Simulation summary

compound, symmetry, system, theory, remark, result, measured
Ti6PtNiSi8, Pm, -, rev-vdW-DF2, -, density of states N(E) averaged over approximately E_F ± 0.4 eV 0.592 states/eV per atom, -
Zr4CoAg, P4/mcc, "(101) slab, 6.2 Å film", GAM, doubtful: it includes the strain energy of another functional's geometry, γ_surf 1.90 J/m2, -
Pt3NiAl2, C2/m, -, SOGGA, -, density of states N(E) averaged over approximately E_F ± 0.4 eV 0.407 states/eV per atom, -
Pd3Au3InSb, Pm, -, DFT-HSE06, -, ΔH_f -0.36 eV/atom, -
LiNbO3-type MgTiO3, -, "Ti-site As, 1 in 8", rMS-RPBEl, -, M_tot per cell 1 μB; largest atomic spin magnetic moment 0.260 μB, -
Cd3SSeTe, P63mc, "(10-10) slab, 7.5 Å film", DFT-HSE06, -, calculated minimum direct energy gap 1.795 eV, -
Sr2RuAlO6, Fm-3m, "neutral Sr vacancy, 40-atom cell", DFT-HSE06, not the ground state, calculated largest gap near E_F 1.114 eV; calculated HOMO-LUMO gap 0.000 eV; M_tot per cell 10 μB; largest atomic spin magnetic moment 1.806 μB, -
BaIn2O4, P21/m, "In-site Pb (site 1 of 2), 1 in 8", DFT-HSE06, "doubtful: a missing or small moment may come from starting with too little spin, or none", calculated largest gap near E_F 2.089 eV; calculated HOMO-LUMO gap 0.000 eV, "undoped BaIn2O4 (monoclinic, P21/c): band gap 2.8 eV (powder, diffuse reflectance)"
Ni2SeTe2, P-1, "(100) surface, 10.9 Å film", DFT-HSE06, -, calculated energy gap 0.00 eV, -
Ba8ZnGa2, C2/m, "(110) slab, 11.0 Å film", DFT-r2SCAN, -, E_vac − E_F 2.23 eV, -
Cd7HgS6Te2, P3m1, "S-site As (site 1 of 6), 1 in 18", DFT-HSE06, -, calculated largest gap near E_F 0.864 eV; calculated HOMO-LUMO gap 0.000 eV, -
V3W3N4, P4mm, -, rev-vdW-DF2, -, density of states N(E) averaged over approximately E_F ± 0.4 eV 0.496 states/eV per atom, -
Cd6Zn3HgSe2Te8, Pm, -, DFT-PBEsol, -, calculated energy gap 0.28 eV, -
TiNbMo6, P4/mmm, "Mn substituting for Mo (site 2 of 3), 1 in 24", DFT-PBEsol, -, density of states N(E) averaged over approximately E_F ± 0.4 eV 0.653 states/eV per atom, -
C15 LaRh2, Fd-3m, "Ag substituting for Rh, 1 in 16", DFT-r2SCAN, -, substitutional energy 0.84 eV, -
AgCu4Zn5, P4/mmm, "(101) slab, 11.2 Å film", vdW-DF3-opt1, doubtful: it includes the strain energy of another functional's geometry, γ_surf 1.52 J/m2, -
Ga2NP, -, "thin (110)-oriented layer, about 9 Å thick (on the ordered crystal's own axes)", DFT-HSE06, -, calculated minimum direct energy gap 2.419 eV, -
TiNb2Ga2, -, "thin (100)-oriented layer, about 14 Å thick (on the ordered crystal's own axes), with In for the outermost Ga", DFT-r2SCAN, doubtful, E_vac − E_F 4.07 eV, -
Ta2Ni3, P4/nmm, -, TM, -, density of states N(E) averaged over approximately E_F ± 0.2 eV 0.476 states/eV per atom, -
Sr2CaPt4Ga3, P-4m2, "neutral Pt vacancy (site 1 of 3), 30-atom cell, from the pure elements", DFT-r2SCAN, -, formation energy E_f 1.61 eV, -
Y3RuO6, R-3, "neutral Cu interstitial, 40-atom cell, from the pure elements", DFT-HSE06, doubtful: it includes the strain energy of another functional's geometry, formation energy E_f 2.73 eV, -
ordered CdS0.25Se0.75, C2/m, "(010) slab, 3.9 Å film", r2SCAN+SOC, doubtful: it includes the strain energy of another functional's geometry, γ_surf 0.43 J/m2, -
Ge3SiC, Cm, "Si-site Al (next to 1 C), 25% Al", r2SCAN+D3(BJ)-ATM, -, density of states N(E) averaged over approximately E_F ± 0.4 eV 0.086 states/eV per atom, -
Co3Pt3Ni2, Immm, "(100) slab, 7.3 Å film", DFT-PBEsol, -, average nearest-neighbor distance 2.476 angstrom; film thickness (nucleus to nucleus) 5.534 angstrom; shortest interatomic contact 2.418 angstrom, -